With GGA-PBE, we obtain for ZnHgSe$_2$(11$\bar{2}$0) surface in P3m1, no. 156 (film thickness 6.2 Å) an ionisation energy of 5.68 eV.

Calculations on SnSi$_2$Ge$_3$(100) surface in I$\bar{4}$m2, no. 119 (slab thickness 6.1 Å, H-passivated) with GGA-PBEsol yield an ionisation energy of 4.47 eV.

With HSE06 hybrid DFT, we obtain for an ultrathin sheet of α-GeSe (2-layer-thick film) an ionisation energy of 4.87 eV. When GeSe (orthorhombic layered, Pnma) is measured, the ionisation energy is 5.48 eV (XPS).

Calculations on the (11-20) surface of Zn2SSe in R3m (5.8 Å film) with GGA-PBEsol yield an ionisation energy of 5.82 eV.

Calculations on an ultrathin sheet of Sn$_2$S$_3$Se in C2/m, no. 12 (2-layer-thick film) with rev-vdW-DF2 yield an ionisation energy of 6.31 eV.

With LAK, we obtain for wurtzite AlN(11$\bar{2}$0) surface (film thickness 11.0 Å) an ionisation energy of 6.07 eV. Experiment gives AlN (P63mc) an ionisation energy of 9.5 eV (air-exposed epitaxial film, unchanged after sputter and anneal, synchrotron ARUPS).

With optB88-vdW, we obtain for a sheet of Sb2S3 in R-3m (3 layers) an ionisation energy of 6.08 eV.

Calculations on GeSiO$_4$(100) surface in Cmmm, no. 65 (film thickness 12.1 Å) with GGA-PBE yield an ionisation energy of 8.02 eV.

Calculations on the (10-10) surface of MgTe in P63mc (7.9 Å film) with GGA-PBEsol yield an ionisation energy of 5.73 eV.

With PBE+D3(BJ), we obtain for a sheet of In2SeS in P63mc (3 layers) (remark: doubtful) an ionisation energy of 5.50 eV.

With GGA-PBE, we obtain for the (010) surface of SnSiO4 in Cmmm (6.5 Å film) an ionisation energy of 7.51 eV.

With B3LYP, we obtain for alpha-cristobalite-like CO$_2$(001) surface (film thickness 12.7 Å) an ionisation energy of 10.70 eV.

With revPBE, we obtain for AlGaInP$_3$(010) surface in Cm, no. 8 (film thickness 8.0 Å) an ionisation energy of 5.42 eV.

Calculations on a sheet of In4Ga2TeSe5 in Cm (2 layers) with optB88-vdW (remark: doubtful) yield an ionisation energy of 5.78 eV.

Calculations on AlBAs$_2$(11$\bar{2}$0) surface in R3m, no. 160 (film thickness 3.7 Å) with GGA-PBE yield an ionisation energy of 5.50 eV.

Calculations on SnHfO$_4$(010) surface in Cmmm, no. 65 (film thickness 10.3 Å) with GGA-PBE yield an ionisation energy of 6.95 eV.

With WC, we obtain for the (010) surface of MgCd2HgSe4 in Cm (10.7 Å film) an ionisation energy of 5.71 eV.

With GGA-PBEsol, we obtain for Zn$_2$Cd$_2$MgTe$_5$(010) surface in Imm2, no. 44 (film thickness 6.7 Å) an ionisation energy of 5.16 eV.

With r2SCAN meta-GGA, we obtain for an ultrathin sheet of 1T-SnS$_2$ (5-layer-thick film) an ionisation energy of 6.90 eV. As measured, SnS2 (P-3m1) has an ionisation energy of 6.54 eV.

With GGA-PBE, we obtain for beta-Ga$_2$O$_3$(100) surface (film thickness 11.9 Å) an ionisation energy of 7.02 eV.

Calculations on α-CsHF$_2$(100) surface (film thickness 6.1 Å) with HSE06@PBE yield an ionisation energy of 9.37 eV.

With DFT-LDA, we obtain for a sheet of MoSeTe in P-3m1 (1 layer) (remark: doubtful) an ionisation energy of 5.01 eV.

Calculations on the (0001) surface of SnGe in P-6m2 (7.0 Å film, hydrogen-capped) with GGA-PBE yield an ionisation energy of 4.42 eV.

With HSE06 hybrid DFT, we obtain for an ultrathin sheet of MoSSe in P$\bar{3}$m1, no. 164 (2-layer-thick film) an ionisation energy of 6.21 eV.